Computed values

HgAs2O6 [P-31m] | HSE06 hybrid DFT | calculated least direct gap 3.52 eV
damiaoite (In₂Pt) | r2SCAN+rVV10 | magnetic moment 0.00 μB per atom
PdHfS4 [P-3m1] | r2SCAN+rVV10 | density 5.56 g/cm³ | energy above competing phases 70 meV/atom | cohesive energy 4.92 eV/atom
Ba(BH4)2 [R-3] | r2SCAN meta-GGA | volume 9.6 Å³ per atom
Cu2ZnSiTe4 [I-4], temperature: 600, doping: 20 | a constant relaxation time in r2SCAN with spin-orbit coupling | Seebeck coefficient with 10²⁰ electrons per cm³ at 600 K from the bands alone -141 μV/K | Seebeck coefficient with 10²⁰ holes per cm³ at 600 K from the bands alone 169 μV/K
V2ReAl2Si4 [C222] | r2SCAN meta-GGA | volume 13.2 Å³ per atom
PdLi [P6̄m2, No. 187] | r2SCAN meta-GGA | magnetic moment 0.00 μB per atom
CaLiSb [Pnma, No. 62] | HSE06+D3 | formation energy -1.16 eV per atom
BaGa2H2 [P-3m1] | HSE06 with spin-orbit coupling | band gap by HSE06 with spin-orbit coupling 0.00 eV | inversion energy by HSE06 (negative if inverted) 0.18 eV | topological band gap by HSE06 0.00 eV
Rb₂C₂ [P6̄2m, No. 189] | r2SCAN+rVV10 | volume 26.7 Å³ per atom
LuAlSnO5 [Pbam] | r2SCAN meta-GGA | density 7.32 g/cm³ | energy above competing phases 111 meV/atom | cohesive energy 6.03 eV/atom
GaRhNbLi [F4̄3m, No. 216] | r2SCAN+rVV10 | density 8.04 g/cm³ | cohesive energy 4.88 eV/atom
AlB2-type NbB₂ [P6/mmm, No. 191] | r2SCAN+rVV10 | highest plasma frequency of any direction 8.92 eV | difference between the highest and the lowest plasma frequency 0.31 eV
AlIr₂Ge₂ [P3̄m1, No. 164] | DFT (PBEsol) | volume 15.8 Å³ per atom
GaInO₃ [R3c, No. 161] | HSE06 hybrid DFT | calculated least direct gap 3.50 eV; vs observed: GaInO3 (β-Ga2O3 type, C2/m): band gap = 3.3 eV (approximate)
Zn₄TaHf [P6̄m2, No. 187] | r2SCAN meta-GGA (remark: the magnetic order is undecided) | magnetic moment 0.00 μB per atom
GaSe [P3̄m1, No. 164] | r2SCAN+rVV10 | formation energy -0.67 eV per atom; vs observed: GaSe (phase not stated): formation enthalpy = -35 kcal/mol (298 K, combustion calorimetry)
Rh₃ScB₂ [R3̄m, No. 166] | r2SCAN meta-GGA | volume 12.3 Å³ per atom
NiLa₂O₄ [Immm, No. 71] | r2SCAN+U | formation energy -2.96 eV per atom
CuNiH₂ [R3̄m, No. 166] | r2SCAN meta-GGA | magnetic moment 0.00 μB per atom
AgAuSe₂O₈ [P1̄, No. 2] | r2SCAN+rVV10 | magnetic moment 0.00 μB per atom
RuTcV₂ [Fm3̄m, No. 225] | DFT (PBEsol) | magnetic moment 0.00 μB per atom
BN [Fm-3m] | r2SCAN meta-GGA | calculated band gap 1.34 eV; vs observed: BN (hexagonal, P63/mmc): band gap = 5.96 eV
Cd₂Ni [I4/mcm, No. 140] | a learned potential, which relaxed it where DFT didn't | volume, as a learned potential alone relaxes it 17.39 Å³ per atom | formation energy, as a learned potential alone relaxes it -0.030 eV per atom | energy above rivals, as a learned potential alone relaxes it 22 meV per atom
Bi₂Na₅H [Cm, No. 8] | r2SCAN meta-GGA | density 3.94 g/cm³ | energy above competing phases 49 meV/atom
Pd₂KSi₂ [I4/mmm, No. 139] | PBEsol, Reuss's bound at 300 K | Reuss bulk modulus at 300 K by PBEsol 58.3 GPa
AuLi₁₀N₃ [P6̄m2, No. 187] | r2SCAN+rVV10 | hole mass in the heaviest direction 2.88 mₑ | holes' distance to the next band at their edge 0.35 eV | electrons' least distance to the next band, among the states near their edge 1.18 eV | holes' least distance to the next band, among the states near their edge 0.16 eV | mean mass of the heavier carrier 1.55 mₑ | contrast between the electrons' and the holes' directions 16.6
double perovskite WCdBa₂O₆ | HSE06 hybrid DFT | magnetic moment 0.00 μB per atom
H₂AsIO₄ [P2/c, No. 13] | r2SCAN+D4 | density 3.52 g/cm³ | energy above competing phases 62 meV/atom
Pt₃V [Pm3̄m, No. 221] | r2SCAN meta-GGA | volume 14.8 Å³ per atom; vs observed: volume = 14.49 Å³/atom (diffraction)
Sr3Tl13 [Im-3m], wavelength: 532, thickness: 10 | PBEsol, from the optical spectrum | plasma energy of the free electrons 4.63 eV
Pb₆Li₅ [Immm, No. 71] | r2SCAN+rVV10 | formation energy -0.26 eV per atom